Simulation summary

Formula & Symmetry & Case & Functional & Remark & Result & measured \\
\hline
La2Rh3Co2B4 & Fmmm & - & WC & - & density of states within about 0.4 eV of the Fermi level 0.412 states/eV per atom & - \\
Ni2InSn & Pmm2, no. 25 & neutral Ni_Sn (site 2 of 3), 24-atom cell, from the pure elements & r2SCAN & - & defect formation energy 2.0 eV & - \\
VNi3 & Pmmn, no. 59 & - & MEAM (force field) & - & volume 12 Å³ per atom & VNi3 (I4/mmm): volume 11.14 Å³/atom (diffraction) \\
HfV2MoO6 & R3, no. 146 & Ti_V (site 1 of 2), 1 in 8 & PBEsol & - & substitution energy -1.2 eV & - \\
Ag2SbTe2Se & Cmc21 & - & PBEsol & - & lowest optical phonon at the zone centre (negative if imaginary) 18.64 cm⁻¹ & - \\
trirutile WV2O6 & - & - & r2SCAN & - & density of states within about 0.4 eV of the Fermi level 0.366 states/eV per atom; spin polarisation near the Fermi level 99.20 %; largest spin moment on one atom 1.566 μB & ordered moment 0.9 μB (for V, neutron powder diffraction) \\
GaAlO3 & R3c, no. 161 & - & WC & - & volume 9 Å³ per atom & - \\
Ti4PdS8 & I-4m2, no. 119 & - & r2SCAN & - & lattice constant a 7.085 Å; lattice constant c 10.01 Å; density 3.665 g/cm³; mean distance to the nearest neighbour 2.385 Å; shortest distance between two atoms 2.312 Å & - \\
Mg2PdAu6 & C2/m, no. 12 & - & EAM (force field) & - & bulk modulus 115 GPa & - \\
Co2AgCu & R-3m & (11-20) surface, 6.5 Å film & PBEsol & - & density of states within about 0.2 eV of the Fermi level 0.991 states/eV per atom; spin polarisation near the Fermi level -70.00 %; largest spin moment on one atom 1.847 μB & - \\
Bi2Pd & Pa-3 & - & r2SCAN & - & density of states within about 0.4 eV of the Fermi level 0.439 states/eV per atom & - \\
Ge2BiGaTe5 & R3m & - & LDA & - & density of states within about 0.4 eV of the Fermi level 0.376 states/eV per atom & - \\
BeHg3S4 & P1, no. 1 & Sb_Hg (site 3 of 3), 1 in 12 & r2SCAN & - & substitution energy 1.4 eV & - \\
magnesium sesquicarbide & C2/m, no. 12 & Al_Mg, 1 in 24 & HSE06 & doubtful: it includes the strain energy of another functional's geometry & substitution energy 1.9 eV & - \\
InGa5Te3Se3 & Cm, no. 8 & atomically thin sheet, 1 layer & r²SCAN+D3(BJ) & doubtful & electron affinity 3.5 eV & - \\
Co5Pt4Ni4 & I4/m, no. 87 & - & PET-OMat-S (machine-learned potential) & - & energy of formation -0.1 eV per atom & - \\
Mg6RhAg2 & P-3m1, no. 164 & (0001) facet, 8.7 Å film & PBEsol+DMFT & - & largest lasting moment of a d shell in the paramagnet 0.045 μB; largest instantaneous moment of a d shell 0.871 μB; mass enhancement of the quasiparticles 1.018 & - \\
ordered CdSe0.8Te0.2 & I-4, no. 82 & (1 0 0) facet, 4.9 Å film & HSE06 & - & ionization potential 6.1 eV & - \\
LaTaN2O & P21/m & (010) surface, 3.9 Å film & r2SCAN & - & ionization potential 4.3 eV & - \\
PtNiCu2Al6 & P3m1, no. 156 & - & r2SCAN & - & lattice constant a 4.142 Å; lattice constant c 9.903 Å & - \\
La6BiSe5 & C2/m & (010) surface, 6.5 Å film & PBEsol & - & surface energy 1.0 J/m² & - \\
2H-MoS2 & P63/mmc & - & HSE06+D3(BJ) & - & calculated widest gap near the Fermi level 1.226 eV; calculated gap between filled and empty levels 1.226 eV & - \\
LaHfAu2Ga2 & P-6m2, no. 187 & - & r²SCAN+SOC & doubtful: it includes the strain energy of another functional's geometry & energy of formation -0.8 eV per atom & - \\
La2Hf3O9 & I23, no. 197 & In_Hf, 1 in 6 & GW (G0W0 from r²SCAN) & - & calculated gap between filled and empty levels 2.043 eV & - \\